DFT results

(10-10)-oriented NiAs-type PtSb surface (P63/mmc, #194), 11.0 Å film by GGA-PBE => specific surface energy 0.57 J/m²
Mg2ClBr3 (P2/m, #10), nanosheet, 1 layer by PBE+D3(BJ) => conduction band minimum below the vacuum level 2.39 eV
Ge2BiSb3Te8 (Cm, #8), nanosheet, 1 layer by MACE-MPA-0 (machine-learned potential) (remark: doubtful: it includes the strain energy of another functional's geometry) => ΔHf -0.15 eV atom⁻¹
WSSe (P-3m1, #164), nanosheet, 1 layer by HSE06@PBE => theoretical Eg 2.36 eV [measured: WSSe (P3m1): optical gap = 1.9 eV (film, 1 layer, 0 K, photoluminescence)]
magnesium ditantalate (MgTa2O6) (P42/mnm, #136), (100)-oriented surface, 7.1 Å film by GGA-PBEsol => ionisation energy 8.00 eV
C54 TiSi2 (Fddd), (010) surface, 10.2 Å film by GGA-PBEsol => specific surface energy 2.20 J/m²
(11-20)-oriented MgZn2Te3 surface (P3m1, #156), 4.4 Å film by GGA-PBE => specific surface energy 0.20 J/m²
3C-carborundum (F-43m, #216), substitutional In on the Si site, 1 in 16 by HSE06 => theoretical largest eigenvalue gap in the neighborhood of the Fermi level 1.901 eV, theoretical HOMO-LUMO energy gap ΔEHL 0.000 eV, M_tot per cell 1 μ_B, maximum site-projected spin moment 0.078 μ_B [measured: undoped SiC (cubic 3C zincblende, F-43m): band gap = 2.4 eV]
Ag3Zn7 (P3m1) by PET-MAD-S 1.6 (machine-learned potential) => bulk modulus B0 87 GPa
ilmenite-type LiNbO3 (R-3) by GGA-PBEsol => ΔHf -2.61 eV atom⁻¹ [measured: LiNbO3 (R3c): formation enthalpy = -1338 kJ/mol]
Cs2PbSnBr2Cl4 (I4/mmm, #139) by r²SCAN => density 3.991 g cm⁻³, average nearest-neighbor distance 3.050 Å, lattice constant a 7.940 Å, cell length c 11.79 Å, mean nearest-neighbour (NN) distance of bromine for a coordination number of 2 2.948 Å, mean nearest-neighbour (NN) distance of chlorine for a coordination number of 2 2.807 Å
orthorhombic nickel monogermanide (Pnma, #62) by GGA-PBEsol => ΔHf -0.38 eV atom⁻¹
Ti2CN (R-3m, #166), substitutional Pb on the Ti site, 1 in 14 by GGA-PBE => N(E) within ~0.4 eV of EF 0.351 states/eV per atom
Tl9Sb2AsS9 (P3m1, #156) by MACE-MPA-0 (machine-learned potential) => ΔHf -0.34 eV atom⁻¹
(001)-oriented TiPdSi2 surface (P21/m, #11), 13.7 Å film by GGA-PBE => N(E) within ~0.2 eV of EF 0.559 states/eV per atom
TaW2N3 (Amm2, #38), under -1.5% of biaxial strain in the (100) plane ({0001} on the underlying hexagonal axes) by PW91 => N(E) within ~0.4 eV of EF 0.423 states/eV per atom